DFT results

When 4H-SiC (P6_3mc) (-1% [11-20] uniaxial strain) is calculated with MACE-MPA-0 (machine-learned potential) (remark: without LO-TO splitting), the highest optical phonon frequency at Γ is 880 cm-1. Experiment gives unstrained SiC (3C (zinc blende), F-43m) a highest zone-centre phonon of 797.5 cm⁻¹ (292 K, FTIR reflectance).
We ran RPBE on InAlP2 (P-4m2) (remark: without LO-TO splitting) and found that its highest optical phonon frequency at Γ is 397 cm-1.